We ran r2SCAN+D3(BJ) on WTiS2Se2 in P-6m2 (+1.2% biaxial strain in the (0001) plane) and found that its energy relative to the unstrained structure is 3.828 meV/atom and its average in-plane stress (tensile positive) is 2.647 GPa. We ran LDA on Pt₃Cu₂ in R3̄m, no. 166 and found that its density of states within about 0.2 eV of the Fermi energy is 0.903 states/eV per atom. When Na2BiSbO4 in C2 is calculated with LDA, the directionally averaged hole effective mass (harmonic mean) is 0.789 mₑ. When V₂MoNi in P4/mmm, no. 123 (at p = 1.5 GPa) is calculated with r2SCAN, the relative change in volume ΔV/V0 is -0.660 %. We ran r2SCAN on CoAl₆ in R3̄m, no. 166 (↑↓↑↓ spin stacking of (112̄0) planes) and found that its total magnetic moment per atom is 0.00 μB/atom. When ThBi in Imma is calculated with WC (remark: doubtful: it includes the strain energy of another functional's geometry), the E − E(R3̄m ordering) is -80.76 meV/atom. We ran r2SCAN on Sc₅Ag₄Li in P4/mmm, no. 123 and found that its c33 is 82.57 GPa, its c44 is 40.21 GPa, its polycrystalline Poisson's ratio ν (Hill average) is 0.321, its polycrystalline longitudinal sound velocity is 4.379 km s⁻¹, its polycrystalline shear wave velocity is 2.250 km s⁻¹ and its θD from the mean sound velocity is 275.7 K. We ran HSE06+D3(BJ) on Se in P1̄, no. 2 (at p = 1 GPa) and found that its calculated electronic band gap is 1.59 eV. When Se (hexagonal, P3121) at ambient pressure is measured, the band gap is 1.79 eV (polycrystal, 298 K, indirect, from fit to absorption edge, photovoltaic absorption edge). We ran MACE-MPA-0 (machine-learned potential) on rhodochrosite (MnCO₃) (+2% uniaxial deformation along [0001]) and found that its energy relative to the unstrained structure is 1.338 meV/atom and its longitudinal stress in uniaxial tension (+) or compression (−) is 1.932 GPa. We ran PBEsol+DMFT on TaRh₂ in Cmmm, no. 65 and found that its maximum dynamically screened moment of a d shell in the paramagnetic state is 0.050 Bohr magnetons, its maximum short-time (τ = 0) d-shell moment is 1.256 Bohr magnetons and its mass enhancement m*/m is 1.088. When Ba₂In in P6̄2m, no. 189 is calculated with WC (remark: doubtful), the density of states within about 0.2 eV of the Fermi energy is 1.213 states/eV per atom. We ran PBEsol on Hf3B2 in P4/mbm (on the lattice of Ta3B2) and found that its density of states within about 0.2 eV of the Fermi energy is 0.767 states/eV per atom, its G_Hill is 138.1 GPa, its E_VRH is 355.0 GPa, its c11 is 458.1 GPa, its c12 is 163.9 GPa and its c13 is 208.0 GPa. When CaNbVO₆ in P1̄, no. 2 (P1̄-ordered, unlike-pair fraction 33%) is calculated with r2SCAN, the V/N is 13.2 Å³/atom. When Sc5In2N7 in C2/m (C2/m order with 38% unlike pairs) is calculated with vdW-DF-cx, the CBM effective mass is 0.46 mₑ. When TiS in P6₃/mmc, no. 194 is calculated with PBEsol, the density of states within about 0.2 eV of the Fermi energy is 0.570 states/eV per atom and the mean Fermi speed is 2.772 10⁵ m/s. We ran OFR2 on Ta₂MoSe₄Te₂ in P3m1, no. 156 and found that its calculated electronic band gap is 0.00 eV. When TiRe₃S₄Se₄ in P3m1, no. 156 is calculated with optB88-vdW (remark: doubtful: it includes the strain energy of another functional's geometry), the E_form is -0.50 eV per atom. We ran r2SCAN-L on SrBiO3 in P21/c (+3% biaxial strain in the (010) plane) and found that its CBM effective mass is 0.41 mₑ. We ran HSE06 on Sc₄Ta₃NbO₁₆ in C2, no. 5 and found that its calculated min. direct gap is 5.015 eV. We ran r2SCAN on Co2Pt3 in R-3m (on the lattice of Ir2Pt3) and found that its average nearest-neighbor distance ⟨dNN⟩ is 2.646 angstrom and its average nearest-neighbor distance at the 12-coordinate Co site is 2.689 angstrom. When Cd₅Zn₂Se₇ in R3m, no. 160 is calculated with Stillinger-Weber (force field), the G_Hill is 30.17 GPa, the E_VRH is 76.99 GPa, the c11 is 106.4 GPa, the c12 is 38.84 GPa, the c13 is 32.37 GPa and the c33 is 96.73 GPa. When C₃₄H₂₈N₄ in C2/m, no. 12 (at p = 1.5 GPa) is calculated with r2SCAN+D3(BJ), the V/N is 8.8 Å³/atom. Experimentally, C34H28N4 (C2/m) at ambient pressure has a volume of 10.25 Å³/atom (296 K, diffraction). We ran TASK on Ba₂CaSe₃ in P3̄m1, no. 164 and found that its directionally averaged hole effective mass (harmonic mean) is 0.609 mₑ. When VTa₈ in I4/mmm, no. 139 is calculated with r2SCAN+SOC, the density of states within about 0.2 eV of the Fermi energy is 1.394 states/eV per atom.